GaInPAs (I-4m2); evGW@r²SCAN; theoretical VBM–CBM gap 1.1 eV
NiTi (P31m), +2% uniaxial strain along [0001]; EAM (force field) (remark: doubtful); average volume per atom 14 Å³/atom [measured: unstrained NiTi (P21/m): volume = 13.73 Å³/atom (diffraction)]
MgTiO3 (magnesium titanate) (P4mm); r²SCAN+D3(BJ) (remark: doubtful); electron effective mass m* 1.02 m_e
HgCdSeTe (R3m); GGA-PBEsol (remark: without LO-TO splitting); maximum zone-center phonon frequency (no LO-TO splitting) 174 cm^-1
Rb2SI4 (I4/mmm); AM05; electron effective mass m* 0.58 m_e
NbZrSTe3 (P3m1), at the lattice parameters of NbPtSTe3; rVV10; density of states within about 0.2 eV of the Fermi energy 0.793 states/eV per atom
Pt4NiCu5 (C2/m); BEEF-vdW; average volume per atom 14 Å³/atom
UFe4Si4 (I4/m), +3.6% biaxial strain parallel to (001); PET-OMat-S (machine-learned potential) (remark: not the ground state); average volume per atom 14 Å³/atom
HP1-silicon disulfide, uniaxially strained by -2.4% along [001]; PBEsol0; theoretical direct gap Eg,dir 5.125 eV
Hf3Pb2 (P4/mbm); SevenNet-l3i5 (machine-learned potential); single-crystal elastic constant C11 71.36 GPa; single-crystal elastic constant C12 130.0 GPa; single-crystal elastic constant C13 90.68 GPa; single-crystal elastic constant C33 116.7 GPa; single-crystal elastic constant C44 47.03 GPa
MnRh (Pm-3m); GGA-PBEsol; density of states within about 0.2 eV of the Fermi energy 0.779 states/eV per atom; average electron speed at the Fermi level 3.919 10⁵ m/s; spin polarization near the Fermi level 76.59 %; largest on-site spin moment 3.388 Bohr magnetons [measured: MnRh (tetragonal CuAu (L1_0) type, P4/mmm): ordered moment = 2.3 μB (for Mn, 77 K, neutron diffraction)]
Rb2K2MgBi2 (R-3m); MACE-MPA-0 (machine-learned potential) (remark: without LO-TO splitting); maximum zone-center phonon frequency (no LO-TO splitting) 334 cm^-1
Hf2CrNi (P4/mmm), at the lattice parameters of Hf2CrPt; HSE (remark: doubtful); net magnetic moment μ 0.8 μ_B/atom
Ti2SnPtS8 (P2/m), (001) biaxial strain, ε∥ = +1%, ε⊥ = 0; GFN1-xTB (tight binding) (remark: doubtful: it relaxed to a cell whose proportions differ from the given one's by over 8%); density of states within about 0.4 eV of the Fermi energy 0.591 states/eV per atom; E(ε) − E(0) 1.586 meV/atom; mean in-plane stress (negative in compression) 1.456 GPa
Cu2SnSTe2 (P3m1); DFT-LDA (remark: doubtful: it includes the strain energy of another functional's geometry); heat of formation -0.1 eV per atom
In5AlAs2P4 (P1); GGA-PBEsol; average volume per atom 25 Å³/atom
ZnHfO3 (R3c); SevenNet-0 (machine-learned potential); bulk modulus B0 182 GPa
Mo2Ta2S5Te3 (P3m1); r²SCAN+rVV10; VRH shear modulus G 30.63 GPa; aggregate Young's modulus Y (VRH) 76.12 GPa; single-crystal elastic constant C11 166.4 GPa; single-crystal elastic constant C12 45.04 GPa; single-crystal elastic constant C13 11.42 GPa; single-crystal elastic constant C33 53.72 GPa
ScNi2Si3 (I4/mmm), uniaxially strained by +1% along [100]; GGA-PBEsol; density of states within about 0.4 eV of the Fermi energy 0.481 states/eV per atom; E(ε) − E(0) 0.776 meV/atom; applied uniaxial stress (σ > 0 for tension) 1.783 GPa
InNbO4 (indium niobate) (P2/c), +1% biaxial strain parallel to (001); GGA-PBEsol; electron effective mass m* 1.07 m_e
InAl6P2As5 (Imm2); r²SCAN; ρ 3.699 g/cm3; mean distance to the closest neighbouring atom 2.443 Å; lattice constant a 4.011 Å; cell length b 4.018 Å; unit-cell parameter c 39.73 Å; average of the 4 shortest interatomic distances from the In site 2.567 Å
CI4 (carbon tetraiodide) (I-42m), uniaxially strained by +1.6% along [110]; PET-MAD-S 1.6+D3(BJ) (machine-learned potential); average volume per atom 37 Å³/atom
Cu3In2Bi (Amm2), at 10 GPa; r²SCAN; distance from Bi to its farthest first-shell neighbor 2.938 Å; volume change -11.66 %
Rb2NbI6 (Fm-3m); PET-MAD-S 1.6 (machine-learned potential); VRH shear modulus G 5.51 GPa; aggregate Young's modulus Y (VRH) 14.37 GPa; single-crystal elastic constant C11 16.31 GPa; single-crystal elastic constant C12 10.07 GPa; single-crystal elastic constant C44 8.07 GPa; polycrystalline Poisson's ratio ν (Hill average) 0.303
KSrCO3F (P-6m2), -3% biaxial strain parallel to (0001); PET-OMAD-S (machine-learned potential); E(ε) − E(0) 11.72 meV/atom; mean in-plane stress (negative in compression) -4.248 GPa
ScO2 (scandium dioxide) (C2/m); GGA-PBEsol; heat of formation -3.0 eV per atom
In4Al2NAs5 (P3m1), external pressure of 3 GPa; TASK (remark: doubtful: so small a gap may close between the k-points); onset of the high-absorption region (α ≥ 10/μm) 2.876 eV; reflectance at 589 nm 25.21 %; index of refraction at 589 nm 3.000; optical extinction coefficient at a wavelength of 589 nm 0.212; index of refraction at 193 nm 1.995; optical extinction coefficient at a wavelength of 193 nm 2.455
Sr2VInAl2S8 (P-42m); r²SCAN+rVV10; average volume per atom 24 Å³/atom
Ta8Re (I4/mmm); HSE12s; density of states within about 0.2 eV of the Fermi energy 0.839 states/eV per atom
CsBiSSe (R3m), +1.6% biaxial strain in the (0001) plane; DFT-LDA; directional harmonic mean hole mass ⟨1/mh*⟩⁻¹ 0.689 m_e; E(ε) − E(0) 3.013 meV/atom; mean in-plane stress (negative in compression) 1.003 GPa
ordered Mg2Ga0.5In2.5 (P4/mmm); GGA-PBEsol; density of states within about 0.2 eV of the Fermi energy 0.383 states/eV per atom
Sc2InS (R-3m); AM05; average volume per atom 20 Å³/atom